| Formula | Symmetry | System | measured | Functional | V/N [Å3/atom] |
|---|---|---|---|---|---|
| CuBr | P6_3/mmc, #194 | - | CuBr (F-43m): volume 23.09 Å³/atom (diffraction) | r2SCAN+D4 | 19.0 |
| CuIrS4 | P2_1/c, #14 | - | - | r2SCAN+rVV10 | 15.6 |
| Na2TcO3 | C2/m, #12 | - | - | r2SCAN+rVV10 | 11.2 |
| Cu2CdHfTe4 | P-42m, #111 | - | - | HSEsol | 29.3 |
| BiAs3Te6 | R-3m, #166 | - | - | r2SCAN+rVV10 | 30.0 |
| CsBi2CuS4 | Cmc2_1, #36 | - | volume 26.35 Å³/atom (diffraction) | GGA-PBE | 27.6 |
| Lu2OsCl2 | R-3m, #166 | no spin | - | r2SCAN+rVV10 | 22.0 |
| PbSb2F12 | Pa-3, #205 | - | - | r²SCAN | 14.4 |
| FeNiP | P-62m, #189 | - | - | GGA-PBE | 11.0 |
| Co2GaGe2 | P-3m1, #164 | - | - | r²SCAN | 13.4 |
| LiLu2Os3 | P6_3/mmc, #194 | no spin | - | r²SCAN | 17.0 |
| NaScSn | Pnma, #62 | - | - | GGA-PBE | 27.9 |
| Ca2YF7 | C2/c, #15 | - | - | r²SCAN | 12.7 |
| CaIr4Ge4 | I422, #97 | - | - | r²SCAN | 18.6 |
| LiBaTaSe4 | I-4, #82 | - | - | r2SCANh | 30.7 |
| CaTiN2 | P2/c, #13 | - | CaTiN2 (Pmmn): volume 13.41 Å³/atom (293 K, diffraction) | r²SCAN | 11.7 |
| CsLiGa2Br6 | R3 | - | - | r2SCAN+rVV10 | 34.7 |
| Bi2O3 | P4_2/nmc, #137 | - | Bi2O3 (P-421c): volume 16.91 Å³/atom (diffraction) | GGA-PBE | 18.0 |
| Sc2SnF8 | P4/nmm, #129 | - | - | r2SCAN+rVV10 | 17.2 |
| LuBiO4 | P2/c | - | - | GGA-PBE | 13.1 |
| CuAuI2 | P21/m | - | - | r2SCAN+rVV10 | 28.5 |
| Tl2SiSe3 | P-1, #2 | - | - | HSEsol | 28.4 |
| AgAlS2 | R-3m, #166 | - | AgAlS2 (P3m1): volume 18.14 Å³/atom (diffraction) | r2SCAN+rVV10 | 17.2 |
| BaLaNiO4 | I4mm | - | - | r2SCAN+rVV10 | 13.6 |